HSE06+D3(BJ) gives skippenite (Bi$_2$Se$_2$Te) [R-3m, rhombohedral] (under biaxial strain of +1.5% in the (0001) plane) (remark: without LO-TO splitting) a highest zone-center phonon of 175 cm-1. Experimentally, unstrained Bi2Se2Te (rhombohedral tetradymite-type, R-3m) has a highest zone-centre phonon of 159 cm⁻¹ (300 K, polarised micro-Raman).